HSE run on CuBaOH (space group P4/nmm) finished: computed band gap = 0.00 eV
HSE06+D3(BJ) run on C8H22N2O20 (space group P-1) finished: computed band gap = 4.86 eV [experiment: optical gap 4.01 eV]
HSEsol run on TeOI₂ (space group Pmmn) finished: computed band gap = 1.74 eV
HSE run on β-TaNO, +1.5% shear strain between [001] and [010] finished: computed band gap = 3.17 eV [experiment: unstrained TaNO (P21/c): band gap 2.37 eV (powder, optical)]
SCAN0 run on rubidium silver mercury selenide RbAgHgSe₂ (space group I4̄m2) finished: computed band gap = 1.63 eV
HSE06+D3(BJ) run on GaSeF (space group C2/m) finished: computed band gap = 3.11 eV
DD-r2SCANH run on 3R-MoS₂ (space group R3m) finished: computed band gap = 1.50 eV
HSE06+D3(BJ) run on Se (space group C222₁), -3% uniaxial strain along [010], other dimensions held finished: computed band gap = 1.42 eV [experiment: unstrained Se (P3121): band gap 1.74 eV]
GGA-PBEsol run on Os2Co3Ge (space group P-3m1), on the lattice of Fe2Co3Ge finished: computed band gap = 0.00 eV
HSE run on alpha-AgGaO₂ (space group R3̄m), +1.6% uniaxial strain along [0001] finished: computed band gap = 1.93 eV [experiment: unstrained AgGaO2 (α, delafossite, R-3m): band gap 2.38 eV]
HISS run on Ta-W-Co compound TaWCo₃ (space group Cc) finished: computed band gap = 0.00 eV
HSE03 run on A15 Cr₃Si, +3% biaxial strain in the (001) plane finished: computed band gap = 0.00 eV [experiment: unstrained Cr3Si (A15, Pm-3n): band gap 0 eV (metallic, no gap)]
r2SCAN-L run on TiFe2Ga (space group Fm-3m) finished: computed band gap = 0.00 eV
GGA-PBEsol run on Gd-Ag-Zn compound Gd₂AgZn (space group P4/mmm), -2% biaxial strain in the (001) plane finished: computed band gap = 0.00 eV
rVV10 run on Zr-Cu-In compound Zr₄CuIn₃ (space group P4/mmm), on the lattice of Zr4AuIn3 finished: computed band gap = 0.00 eV
r²SCAN run on magnesium lanthanum oxide MgLa₃O (space group Pm3̄m), at 0.5 GPa finished: computed band gap = 0.00 eV
HSE12s run on Rh-Li compound RhLi₇ (space group Fm3̄m), +1.12% shear strain between [001] and [110] finished: computed band gap = 0.00 eV
HSE run on titanium vanadium oxide Ti₃VO₈ (space group Immm), on the lattice of HfTi3O8 finished: computed band gap = 2.42 eV
GW (G₀W₀@r2SCAN) run on magnesium vanadium oxide MgV₂O₆ (space group P3̄1m) finished: computed band gap = 2.78 eV
HSEsol run on aluminum selenide AlSe₂ (space group P6₃/mmc) finished: computed band gap = 0.00 eV
HSE06+D3(BJ) run on C₈H₆N₂O₂Se₄ (space group P1̄) finished: computed band gap = 1.31 eV
WC run on cesium ruthenium oxide Cs₃RuO₄ (space group I4/mmm) finished: computed band gap = 0.00 eV
HSE06@PBE run on MgZn₅S₃Te₃ (space group P3m1), +1.5% uniaxial strain along [11-20], other dimensions held finished: computed band gap = 1.26 eV
M06-SX run on molybdenum niobium selenide Mo₃NbSe₈ (space group P6̄m2) finished: computed band gap = 0.00 eV